First-principles data

GaAlAsSb in P3m1, (0001) in-plane biaxial strain of +1% by PBE+D4 → energy relative to the unstrained structure 2.120 meV atom⁻¹, mean biaxial stress (tension positive) 1.369 GPa
gamma-CuBr in F-43m, +1% uniaxial strain along [111] by optB86b-vdW (remark: without LO-TO splitting) → highest phonon wavenumber at q = 0 (without LO–TO splitting) 134 cm^-1 [experimental value: unstrained CuBr (F-43m): highest zone-centre phonon = 135 cm⁻¹ (77 K, inelastic neutron scattering)]
SnGe4Si in C2 by SevenNet-l3i5 (machine-learned potential) → formation enthalpy 0.18 eV per atom
Na2Zn2SiSe in P4mm by r²SCAN (remark: doubtful) → directionally averaged hole effective mass (harmonic mean) 0.242 m_0
Sr3PBi in Pm-3m by CHGNet 0.3.0 (machine-learned potential) → G_VRH 8.03 GPa, isotropic Young's modulus in the Voigt–Reuss–Hill (VRH) scheme 21.98 GPa, elastic tensor component C11 60.80 GPa, elastic tensor component C12 11.35 GPa, elastic tensor component C44 2.88 GPa, νH 0.368
YGa3N4 in Cmmm by PBE → volume 11.1 Å³ per atom
half-Heusler TiCoSb in F-43m, -1% biaxial strain in the (111) plane by LAK → energy relative to the unstrained structure 3.016 meV atom⁻¹, mean biaxial stress (tension positive) -2.760 GPa
Ta5TiC6 in C2/m, (001) in-plane biaxial strain of +3% by r²SCAN → density of electronic states g(E) within roughly 0.4 eV on either side of the Fermi level 0.318 states/eV per atom, energy relative to the unstrained structure 37.98 meV atom⁻¹, mean biaxial stress (tension positive) 17.89 GPa